The (101) surface of FeGa (P4/mmm) (slab: large) was studied in RPBE, where its RPBE-calculated fluorine adsorption energy ΔE_F* equals -0.14 eV.
Au2HfAl intermetallic (Fm-3m) was studied in r2SCAN meta-GGA, where its calculated E_g equals 0.00 eV.
Zn27Se26 (zinc selenide) (Imm2) (spin polarisation off) was studied in r2SCAN meta-GGA, where its mass density equals 5.22 g/cm³ and its cohesive energy equals 2.78 eV atom⁻¹.
The (10-14) surface of Al3C (R-3m) was studied in RPBE (remark: on (10−14), next to Al), where its DFT-RPBE energy of side-by-side H2 dissociation products equals 0.03 eV.
The (3-2-12) face of Pb6YTe7 (lead yttrium telluride) (R-3) was studied in r2SCAN+rVV10, where its work function Φ equals 3.38 eV.
Within HSE06 hybrid DFT, CuAlSi2P4 (P-42m) is found to have a calculated minimum direct band gap of 1.22 eV.
Within r2SCANh, KHf2N3 (potassium hafnium nitride) (I4/mmm) is found to have a volume of 15.2 Å³/atom.
Within r2SCAN meta-GGA, CsMg2Rh8Ge2As3 (P4/mmm) is found to have an enthalpy of formation of -0.57 eV atom⁻¹.
VPd7Al12 intermetallic (P3m1) (spin polarisation off) was studied in r2SCAN meta-GGA, where its volume equals 16.0 Å³/atom.
BaLaH2OCl (P4/nmm) was studied in r2SCAN+rVV10, where its mass density equals 4.75 g/cm³, its E_hull (compound itself excluded from the hull) equals 23 meV atom⁻¹ and its cohesive energy equals 4.70 eV atom⁻¹.
Within r2SCAN+rVV10, Cs2ZrO3 (cesium zirconium oxide) (Cmme) is found to have an enthalpy of formation of -2.62 eV atom⁻¹.
Within BEEF-vdW, on RPBE's structures, the (130) face of Nb2GaSi3 (niobium gallium silicide) (C2) (slab: large) is found to have an energy of adsorption E_ad of hydrogen at the BEEF-vdW level of -0.28 eV.
BaWS4 (barium tungsten sulfide) (I4_1/a) was studied in HSE06 hybrid DFT, where its calculated E_g equals 2.31 eV.
Al3AsP2 (P31m) was studied in r2SCAN+rVV10, where its volume equals 21.2 Å³/atom.
perovskite SrBiO3 (against: water) was studied in G0W0 from r2SCAN, where its bandgap calculated with G0W0 equals 1.23 eV.
Interstitial hydrogen (H_i) in Ni12P5 (nickel phosphide) (I4/m) was studied in r2SCAN meta-GGA, where its net cell magnetic moment change ΔM for one added H atom equals 0.00 Bohr magnetons.
Within HSEsol, Ag16ZnIn15Se16S15At (P1) is found to have a net spin moment of 0.00 μ_B/atom.
Within r2SCAN+rVV10, Mg2InNbN4 (magnesium indium niobium nitride) (I-42m) is found to have a bulk modulus K of 140 GPa.
Within r2SCAN meta-GGA, La3BiO2S4 (P2_1/m) (temperature: 300, carriers: electrons, doping: 19) is found to have an electron mobility μ_e at 300 K along the second-highest-mobility axis (AMSET) of 8 cm²/(V s), a ratio of POP to total scattering rate for electrons in the pristine crystal at T = 300 K of 95 %, an intrinsic electron–polar-phonon scattering rate at 300 K of 88.9 per ps, a μ_e (n = 10¹⁹ cm⁻³, 300 K, AMSET) of 11 cm²/(V s), an electrical conductivity at an electron concentration of 10¹⁹ cm⁻³ and 300 K (AMSET) of 18 S/cm and an AMSET power factor at 300 K and optimal electron doping along the most favourable axis of 34.5 μW/(cm K²).
Within a learned potential, on slabs that it relaxed and DFT didn't, CaNi3O7 (R-3) is found to have a Wulff-averaged surface energy from slabs optimized by a machine learning interatomic potential without DFT relaxation of 1.08 J/m2, a Wulff area fraction of the main facet family from slabs relaxed with a machine-learning potential but not with DFT of 35 %, a flatness of the Wulff construction from slabs optimized with a machine-learned interatomic potential and not with DFT of 1.9, an elongation of the Wulff polyhedron based on surface slabs relaxed by a machine-learned force field instead of DFT of 1 and a Wulff shape sphericity (MLIP-relaxed slabs, no DFT relaxation) of 0.89.
The (100) face of NiIrSn3 intermetallic (Pnma) was studied in r2SCAN meta-GGA (remark: on (100), S next to Sn, H to Ir), where its r2SCAN activation energy for H2S dissociation from the gas phase equals 0.12 eV, its dissociation barrier of adsorbed H2S (r2SCAN) equals 0.30 eV, its transition-state (TS) energy for H2S splitting at the r2SCAN level equals 0.12 eV and its E_ads(dissociated H2S, adjacent fragments, r2SCAN) equals -0.86 eV.
Ba3SiO5 (I4/mcm) was studied in HSE06 hybrid DFT, where its volume equals 16.7 Å³/atom. In experiments on Ba3SiO5 (I4/mcm), the volume is 16.62 Å³/atom (diffraction).
SnPBr (P4_1) was studied in DFT (PBEsol), where its G equals 11 GPa and its tensile modulus equals 29 GPa.
The (001) face of BaLa3Ga4 intermetallic (Pmmn) was studied in r2SCAN+rVV10, where its surface formation energy equals 0.32 J/m2.
Within HSE06+TS (on r2SCAN+rVV10's structures), K2Sc9Te10 (potassium scandium telluride) (P-3m1) (scheme: MBD-FI, parts: layers) (remark: unreliable with an alkali metal) is found to have a HSE06 exfoliation energy E_exf with TS dispersion correction of 101.6 meV/Å^2.
Within r2SCAN+rVV10, the (0001) surface of TlZr2AsSe2 (P-3m1) is found to have a surface formation energy of 0.36 J/m2.
Within r2SCAN+rVV10, PbFCl-type DyOCl is found to have a G of 45 GPa and a tensile modulus of 116 GPa.
Cs2Cu4Te3S12 (R3) was studied in r2SCAN+rVV10, where its volume equals 29.1 Å³/atom.
Within r2SCAN meta-GGA, Ta5Nb3O20 (tantalum niobium oxide) (C2/m) is found to have a volume of 14.1 Å³/atom.
Within r2SCAN+rVV10, CuIn2Al2F15 (copper indium aluminum fluoride) (R-3c) is found to have a volume of 11.7 Å³/atom.
The (211) surface of fluorite-type PtAl2 (Fm-3m) was studied in r2SCAN meta-GGA, where its work function Φ equals 4.21 eV.
RbKLiAlAs2 (Pbcm) was studied in HSE06+D3, where its enthalpy of formation equals -0.79 eV atom⁻¹.